Crystal, Space group, System, Method, Result, measured
rock-salt NaBr, -, -, r2SCAN meta-GGA, volume per atom 26 Å³/atom, volume = 26.64 Å³/atom (diffraction)
SrAg2Se2, P-3m1, -, HSE06 hybrid DFT, calculated minimum direct band gap 1.47 eV, -
AlRh3Mn2, Cmmm, -, r2SCAN meta-GGA, volume per atom 14 Å³/atom, -
AlCo3Fe2, Cmmm, -, r2SCAN meta-GGA, magnetization M 1.7 Bohr magnetons per atom, -
Be2Fe3Nb3B, P-62m, -, r2SCAN meta-GGA, largest atom-resolved magnetic moment 1.74 Bohr magnetons; saturation magnetisation μ_0M_s 0.00 T; absolute value of the spin polarization at EF 0.00 %; E(lowest non-FM order) − E(FM) -177 meV per magnetic atom, -
Zr3Ti2Si3, P63/mcm, -, r2SCAN meta-GGA, bulk modulus K 139 GPa, -
Ca2PbO4, Pbam, (111) surface, r2SCAN+rVV10, surface energy 1.2 J/m2, -
ZnZr3S(023) surface, Cmcm, -, r2SCAN meta-GGA, surface energy 1.5 J/m2, -